Compound; Symmetry; Case; Theory; Remark; Result; measured
TiOCl; Pmmn; -; SCAN; -; E_form -2.66 eV atom⁻¹; formation enthalpy = -180 kcal/mol (298 K)
CoFe2O4; Imma, No. 74; -; PBE+D3; D3 may have made this false; volume per atom 10.2 Å³ per atom; -
Ba2YInTe5; Cmc21; -; DFT-PBE; -; calculated electronic band gap 0.72 eV; band gap = 1.36 eV (powder, diffuse reflectance)
calcite-type FeBO3; R-3c; -; vdW-DF3-opt2; without LO-TO splitting; ω_max(Γ) 1159 1/cm; -
bromellite (BeO); -; -; optB88-vdW; -; "c33 481 GPa; c44 140 GPa; c66 161 GPa"; C33 = 491.6 GPa (bromellite, single crystal), C44 = 153 GPa (bromellite, 298 K), C66 = 167 GPa (from X-ray data)
chalcopyrite ZnGeAs2; I-42d, No. 122; -; DFT (r2SCAN); -; B0 70 GPa; -
K3YF6; P2_1/c, No. 14; -; r²SCAN0; -; E_form -3.65 eV atom⁻¹; -
K3Mo10O30; C2/m, No. 12; -; revPBE; -; "sound velocity, longitudinal 3.97 km s⁻¹; shear sound velocity 2.29 km s⁻¹; characteristic Debye temperature Θ 234 K"; K0.30MoO3 (alloy, C2/m): Debye temperature = 320 K (calorimetric, low-temperature specific heat)
Eu3Fe5O12 garnet; -; -; PBE+D3; -; B0 133 GPa; bulk modulus = 155 GPa (garnet, single crystal, 298 K, from single-crystal stiffnesses)
Li2GeO3; Cmc2_1, No. 36; -; DFT (r2SCAN); -; volume per atom 10.6 Å³ per atom; volume = 10.66 Å³/atom (diffraction)
antifluorite K2O; -; -; hybrid DFT (HSE06); -; calculated minimum direct band gap 3.60 eV; -
otavite (CdCO3); R-3c; -; DFT (r2SCAN); -; calculated minimum direct band gap 4.39 eV; -
wurtzite CdSe; P63mc; -; revPBE; -; εs 11.8; static permittivity = 9.7
Ag2MoO4; Fd-3m, No. 227; -; r²SCAN+D3; "D3 may have made this false; of the electrons alone, at long wavelengths"; "refraction index 2.21; birefringence δ 0.000"; -
B2 RuGa; -; -; B3LYP; -; spin moment per Ru atom 0.00 Bohr magnetons; -
EuCd2P2; P-3m1, No. 164; -; r²SCAN+rVV10; -; energy required to separate the solid into free neutral atoms 3.19 eV atom⁻¹; -
Yb2CdS4 thiospinel; -; -; vdW-DF2; -; E_form -1.51 eV atom⁻¹; -
KLuW2O8; C2/c, No. 15; -; r²SCAN+D4; the highest of several in any direction; longitudinal optical phonon frequency at the Γ point 948 1/cm; -
Sc2Al; P63/mmc; -; r²SCAN+D3; -; spin moment per Sc atom 0.31 Bohr magnetons; -
rock-salt CaO; Fm-3m; -; PBE0; of the electrons alone, at long wavelengths; "refraction index 1.82; birefringence δ 0.000"; refractive index = 1.838 (cubic, at 589 nm, 298 K)
1T-TiTe2; P-3m1, No. 164; -; hybrid DFT (HSE06); -; E_form -0.83 eV atom⁻¹; formation enthalpy = -50.9 kcal/mol
ReB4; P63/mmc; -; DFT (r2SCAN); -; B0 322 GPa; -
beta-YF3; -; -; LAK; -; volume per atom 12.2 Å³ per atom; volume = 11.95 Å³/atom (diffraction)
MgCr2O4; Cmcm; -; DFT (LDA); -; E_form -2.38 eV atom⁻¹; MgCr2O4 (Fd-3m): formation enthalpy = -1786.1 kJ/mol (298 K)
cubic GaV4Se8; -; -; DFT (r2SCAN); -; E_form -0.92 eV atom⁻¹; -
Ag5SbS4; Cmc2_1, No. 36; -; SCAN; -; "a 7.751 angstrom; b-axis length 12.356 angstrom; c 8.820 angstrom"; a = 7.833, b = 12.458, c = 8.527 Å (single crystal, 293 K, single-crystal X-ray diffraction, on the paper's own axes)
livingstonite HgSb4S8; -; -; HSE06, corrected for spin-orbit coupling; -; calculated electronic band gap 2.18 eV; band gap = 1.68 eV
perovskite NaOsO3; -; -; hybrid DFT (HSE06); -; spin moment per Os atom 1.23 Bohr magnetons; ordered moment = 1 μB (perovskite, for Os)
rock-salt ZrC; Fm-3m; -; OFR2; -; volume per atom 13.0 Å³ per atom; volume = 12.98 Å³/atom (298 K, diffraction)
rutile FeF2; P42/mnm; -; DFT (r2SCAN); -; energy required to separate the solid into free neutral atoms 4.50 eV atom⁻¹; cohesive energy = 4.29 eV per atom (heats of formation)
USi2; I41/amd; -; optB88-vdW; -; volume per atom 18.4 Å³ per atom; volume = 18.14 Å³/atom (diffraction)
rock-salt NaCl; Fm-3m; on the r2SCAN structure; r²SCAN with independent particles and r²SCAN's gap, at 589 nm; -; "refraction index 1.63; birefringence δ 0.000"; refractive index = 1.544 (rocksalt, white light)